carbon-depositing step CC(O)O* → CO₂* + C* on the (101̄5) face of ruthenium / RPBE//rev-vdW-DF2 (remark: not checked against measurements) / reaction energy for separately adsorbed reactants and products 0.22 eV
amorphous In-Ga-Zn-O (In:Ga:Zn = 2:1:1), Ga atom (with a share of the trapped electrons; neighbours O at 1.88, 1.89 and 1.99 Å; nearest metal In at 2.80 Å; 1.66 Å from the defect) at an O vacancy (charge 0; the missing O was bonded to 2 In, 1 Ga and 1 Zn; nearest metals Ga at 1.7 Å, In at 2.0 Å, In at 2.2 Å, Zn at 2.2 Å and Zn at 3.1 Å) / LAK ΔSCF on r2SCAN geometries (remark: not checked against measurements; a learned potential made the glass; it may ionize in a larger cell) / Ga 2p core-level shift (CLS) from the mean Ga binding energy in the pristine film -0.36 eV
CoAl (Pm3̄m), freestanding nanowire (growth direction [110], diameter 0.93 nm), periodic Al₁₂Co₁₂ cell of 24 atoms, current parallel to the wire, at 300 K / r2SCAN on rescaled PBEsol geometries (remark: not checked against measurements) / G_ball 4.75 G₀ / Sharvin conductance per unit area 0.545 ×10¹⁵ S/m² / bulk-normalized ballistic conductance per area 1.44 / σ/σ_bulk in the constant relaxation time approximation with τ = τ_bulk 1.18 / percentage of ballistic conductance carried by majority-spin electrons 54 %
clean surface of InGaZnO₄ in the amorphous phase, surface Ga atom (bonded to 3 O, and to N of the adsorbate; 1.0 Å below the adsorbate-free surface's top heavy atom) beside reacted Ta(NMe2)5 (split into C8H24N4Ta (on Ga and O) and C2H6N (on Ga)), 0.86 nm⁻² coverage / HSE06 ΔSCF on r2SCAN+rVV10 geometries (remark: its lab check passed, but had no case like this; one small patch, and a learned potential made the glass; its calibration, in a metal, may not carry over; other products may be lower) / Ga 2p3/2 binding energy (referenced to the vacuum level of the adsorbate-free surface, calibrated to one measured line) 1123.50 eV
cesium adatom on freestanding polycrystalline-type graphene with a 21.8° tilt grain boundary of pentagon-heptagon (5-7) dislocations / RPBE on r2SCAN+rVV10 geometries (remark: not checked against measurements; assumes that the spin changes freely) / E_b for penetration through the sheet, from the landing site 15.15 eV
pre-reaction complex of the gas-phase ligand exchange ScCl₃ + Al(CH₃)₃ → Sc(CH₃)Cl₂ + Al(CH₃)₂Cl, singlet state / ωB97X-D3(BJ) / relative entropy at 298 K and 1 bar (vs. separated reactants) -140.9 J/(mol K) / Hirshfeld fragment charge (first reactant) -0.31 e
interstitial H atom near the interface of Al₂O₃ with Al₀.₂₅Ga₀.₇₅N(0001), 1.4 Å into the amorphous Al2O3 from interface 1, the Ga face, (0001), of Al0.25Ga0.75N against Al2O3, bonded to 1 H at charge +1, bonded to 1 Al + 1 Ga at charge -1 / HSE06 (remark: one site in one model; a metastable level; the defect moves or rebonds away from this site; this method missed its lab check) / +1/0 CTL relative to the Al₀.₂₅Ga₀.₇₅N VBM 3.22 eV / trap level (+1/0) below E_C of Al₀.₂₅Ga₀.₇₅N 0.49 eV / ε(+1/0) − E_VBM, a-Al₂O₃ 3.56 eV / (+1/0) charge transition level below the CBM of amorphous Al₂O₃ 1.87 eV
zinc-blende GaSb (F-43m) / HSE06 (partly with r2SCAN force constants) + Boltzmann transport (3- and 4-phonon and isotope scattering) (remark: only informally compared with measurements) / κ_L at 200 K 66.5 W/m-K / κ_L at 300 K 40.8 W/m-K / κ_L at 400 K 29.1 W/m-K / κ_L at 600 K 17.7 W/m-K; vs observed: thermal conductivity 40 W/(m K) (300 K)